Q: What does r2SCAN+rVV10 give for SnSr$_{3}$Se$_{2}$S$_{2}$ in Cm?
A: The formation energy is -1.94 eV per atom.

Q: What does r2SCAN+rVV10 give for the (1 1 4) surface plane of ordered CdSn$_{0.5}$Si$_{0.5}$As$_{2}$ in I$\bar{4}$?
A: The surface energy is 0.80 J/m².

Task: estimate the r2SCAN meta-GGA result for the (3 1 0) surface plane of SnGaZnAs$_{3}$ in C222$_{1}$.
Answer: surface energy 0.68 J/m²

Q: What does r2SCAN meta-GGA give for ReB in P$\bar{6}$m2?
A: The bulk modulus is 365 GPa.

Task: estimate the r2SCAN meta-GGA result for Zn$_{8}$Si$_{18}$O$_{47}$B$_{2}$ in C2.
Answer: magnetic moment 0.00 μB per atom

Q: What does r2SCAN meta-GGA give for CsSrAsO3 in P213?
A: The density is 4.22 g/cm³, the energy above competing phases is -2 meV/atom and the cohesive energy is 4.48 eV/atom.

Task: estimate the r2SCAN+rVV10 result for the (3 1 0) surface plane of ordered In$_{0.25}$Al$_{0.75}$Sb in P$\bar{4}$3m.
Answer: surface energy 0.80 J/m²

Q: What does an optimally tuned hybrid with spin-orbit coupling give for cobalt sulfoantimonide in Pbca?
A: The calculated band gap is 0.76 eV.
Experimentally, it has a band gap of 0.62 eV (single crystal, 10 K, absorption edge in optical conductivity).

Q: What does r2SCAN meta-GGA give for BiAl2S4 in P4/nnc?
A: The electronic permittivity is 5.72, the lowest optical vibration at Γ is 38 cm⁻¹, the highest vibration at Γ, with the longitudinal shift is 528 cm⁻¹, the lowest polar vibration is 72 cm⁻¹ and the static birefringence is 1.22.

Task: estimate the r2SCAN meta-GGA result for Cu2Pt4SiB2S10 in P2221.
Answer: lattice thermal conductivity along a at 300 K by the Boltzmann equation in r2SCAN 18.53 W/(m K), lattice thermal conductivity along b at 300 K by the Boltzmann equation in r2SCAN 5.89 W/(m K), lattice thermal conductivity along c at 300 K by the Boltzmann equation in r2SCAN 18.38 W/(m K), free path beyond which half of the heat is carried at 300 K by the Boltzmann equation in r2SCAN 170.0 nm, mean lattice thermal conductivity with one isotope of each element at 300 K by the Boltzmann equation in r2SCAN 14.64 W/(m K) and share of the heat-carrying phonons' scattering that is by four-phonon collisions at 300 K by the Boltzmann equation in r2SCAN 5.7 %

Task: estimate the Boltzmann equation in PET-MAD, on a structure that the potential relaxed and DFT didn't result for half-Heusler PtTiGe in F$\bar{4}$3m (temperature: 300).
Answer: share of the lattice thermal conductivity that is tunnelling between modes at 300 K by the Boltzmann equation in a learned potential 0.66 %, share of the heat-carrying phonons' scattering that is by four-phonon collisions at 300 K by the Boltzmann equation in a learned potential 4.4 %, free path beyond which half of the heat is carried at 300 K by the Boltzmann equation in a learned potential 226.3 nm, lattice thermal conductivity along a at 300 K by the Boltzmann equation in a learned potential 25.35 W/(m K), lattice thermal conductivity along b at 300 K by the Boltzmann equation in a learned potential 25.35 W/(m K) and lattice thermal conductivity along c at 300 K by the Boltzmann equation in a learned potential 25.35 W/(m K)

Q: What does r2SCAN meta-GGA give for YScTe3Se in P-1?
A: The formation energy is -1.39 eV per atom.

Q: What does AMSET without the carriers' screening of phonons (r2SCAN's bands fitted to HSE06's, with spin-orbit coupling) give for SrPt4As6 in C2/c?
A: The mobility of electrons at 600 K by AMSET is 204 cm²/(V s), the peak power factor with electrons at 600 K by AMSET is 47.3 μW/(cm K²), the Seebeck coefficient with 10¹⁹ electrons per cm³ at 600 K by AMSET is -314 μV/K, the peak figure of merit with electrons at 600 K for an assumed lattice is 1.32, the mobility of electrons at 600 K by AMSET along the second-best axis is 164 cm²/(V s) and the rate at which polar phonons scatter electrons in the pure crystal at 600 K is 27.0 per ps.

Q: What does r2SCAN+U give for GaCuPb$_{2}$O$_{4}$ in P2$_{1}$/c?
A: The bulk modulus is 49 GPa.

Task: estimate the r2SCAN meta-GGA result for WTi$_{2}$Mg$_{2}$N$_{5}$ in P6$_{3}$/mmc.
Answer: mean ε2 of the transitions between bands from 800 to 2500 nm 3.7, mean absorption of a small sphere in water from 700 to 1350 nm 6.5 μm² per μm³ and mean absorption of a small sphere in water from 400 to 700 nm 9.7 μm² per μm³

Q: What does HSE06 hybrid DFT give for ScGa3HO5 in C2/m (temperature: 300)?
A: The lattice thermal conductivity along c at 300 K by the Boltzmann equation in HSE06 is 8.10 W/(m K).

Q: What does DD-r2SCANH with spin-orbit coupling give for Ga$_{2}$ZnSiN$_{4}$ in I$\bar{4}$2m?
A: The calculated band gap is 4.52 eV.

Task: estimate the r2SCAN meta-GGA result for Pt$_{3}$SrO$_{4}$ in Pm$\bar{3}$n.
Answer: shear modulus 70 GPa and Young's modulus 189 GPa

Task: estimate the r2SCAN meta-GGA result for MoV$_{2}$ in P$\bar{3}$m1.
Answer: formation energy -0.10 eV per atom

Q: What does r2SCAN meta-GGA give for the (0 0 1) surface plane of NiCoZr$_{2}$GeSb in P2$_{1}$/m?
A: The work function is 4.43 eV.

Q: What does r2SCAN+U give for TlPbCuSiO4 in P-1?
A: The volume is 16.4 Å³ per atom.

Q: What does r2SCAN+U give for MnMg$_{2}$F$_{6}$ in P4$_{2}$/mnm?
A: The shear modulus is 44 GPa and the Young's modulus is 115 GPa.

Q: What does r2SCAN meta-GGA give for AlSi in P$\bar{1}$?
A: The shear modulus is 48 GPa and the Young's modulus is 117 GPa.

Q: What does DFT-LDA give for Nd$_{2}$Ba$_{3}$F$_{12}$ in P$\bar{6}$?
A: The bulk modulus is 72 GPa.